HSE06 predicts that Ba2FeO5Tl (space group Cmc2_1) has a calculated bandgap of 2.67 eV.
r2SCAN predicts that LaPd2F8 (space group C2/m) has a calculated bandgap of 1.13 eV.
HSE06 gives Cl3Mn (space group C2/c) a calculated bandgap of 2.22 eV.
HSE06 predicts that Ba2OSb2Sr2 (space group I4/mmm) has a calculated bandgap of 1.07 eV.
HSE06 predicts that AgBr6Sr (space group P-1) has a calculated bandgap of 1.04 eV.
HSE06 gives BaEu2Si3O10 (space group P21/m) a calculated bandgap of 3.38 eV.
HSE06 gives Tl2HfTe3O12 (space group R-3m) a calculated bandgap of 3.53 eV.
HSE06 predicts that N6SnSr7 (space group Pbcn) has a calculated bandgap of 1.95 eV.
r2SCAN+rVV10 predicts that Fr2AuI5 (space group I4mm) has a calculated bandgap of 0.97 eV.
r2SCAN gives Hf2VAl (space group P4/mmm) a calculated bandgap of 0.00 eV.
r2SCAN+rVV10 predicts that Ba4BiTe2 (space group I41/amd) has a calculated bandgap of 0.00 eV.
HSE06 predicts that Au6NiZn2 (space group C2/m) has a calculated bandgap of 0.00 eV.
r2SCAN predicts that GaIn3Ti12 (space group P4/mmm) has a calculated bandgap of 0.00 eV.
HSE06 gives Cr2Li5O10V3 (space group P-1) a calculated bandgap of 2.78 eV.
r2SCAN predicts that Ba3MgSr4 (space group P4/mmm) has a calculated bandgap of 0.00 eV.
HSE06 gives BiCuEu (space group P6_3/mmc) a calculated bandgap of 0.00 eV. Experiment gives BiCuEu (P63/mmc) a band gap of 0 eV (hexagonal ZrBeSi-type, metallic, no gap).